Calculations on K2IrO3 (space group Immm, No. 71) with r2SCAN+rVV10 yield a volume of 17 Å³/atom.
With r2SCAN, we obtain for NaSn (space group R-3) a volume of 29 Å³/atom. In experiments on NaSn (I41/acd), the volume is 29.85 Å³/atom (295 K, diffraction).
With PBE, we obtain for Cu2HfTe3 (space group C2/m) a volume of 25 Å³/atom. Experimentally, it has a volume of 24.42 Å³/atom (diffraction).
With r2SCAN+U, we obtain for Na4Lu3FeO8 (space group C2/m) a volume of 12 Å³/atom.